Simulation summary

1. potassium lithium gold sulfide (KLiAu2S2) in Amm2: DFT (PBE) lowest zone-center optical phonon frequency (negative if imaginary) -177.7 cm⁻¹, direction-averaged optical dielectric constant 4.854, orientationally averaged refractive index in the long-wavelength limit 2.203
2. rutile magnesium difluoride, +2% equibiaxial strain in (001), other strain components zero: DFT (PBE) mean distance to the closest neighbouring atom 2.031 angstrom, smallest first-neighbour distance of magnesium 2.031 angstrom, longest Mg bond length in the first coordination shell 2.056 angstrom
3. BaCaZrSnO6 in F-43m: DFT (PBE) volumetric mass density 5.635 g/cm3, mean distance to the closest neighbouring atom 2.240 angstrom, a-axis length 8.290 angstrom, avg. NN distance at the Ca site (12 neighbors) 2.931 angstrom
4. tantalum(V) oxide in Pmmn, (001)-plane biaxial strain: -1.2%: SevenNet-0 (machine-learned potential) atomic volume 14.0 Å3/atom; vs measured: unstrained Ta2O5 (Pmmm): volume 12.73 Å³/atom (diffraction)
5. η-Zr4Ru2N: DFT (PBEsol) atomic volume 16.5 Å3/atom
6. ZrHfGeN in R3m, ε_[0001] = -1.5%, uniaxial: DFT-LDA density of states within about 0.2 eV of the Fermi energy 0.443 states/eV per atom, avg. Fermi velocity vF 5.755 10⁵ m/s
7. Rb3HI2 in P4/mmm: r2SCAN+D3(BJ) (remark: doubtful: it includes the strain energy of another functional's geometry) E_f -1.26 eV/atom
8. ordered Hf0.75Ti0.25B in Cmmm, under 12 GPa pressure: DFT (PBEsol) longest Hf bond length in the first coordination shell 2.388 angstrom, volume change -5.739 %
9. ordered Hf0.5Zr0.5Si2 in Amm2: MACE-MPA-0 (machine-learned potential) compression modulus 145 GPa
10. ordered AgCl0.5Br0.5 in P4/nmm: DFT (PBE) atomic volume 23.6 Å3/atom
11. ZrTi3Si3Ge in Pm, +1.5% equibiaxial strain in (010), other strain components zero: DFT (PBE) calculated band gap Eg 0.00 eV
12. TaNb2N3 in Immm, at 2 GPa: r2SCAN+rVV10 density of states within about 0.2 eV of the Fermi energy 0.439 states/eV per atom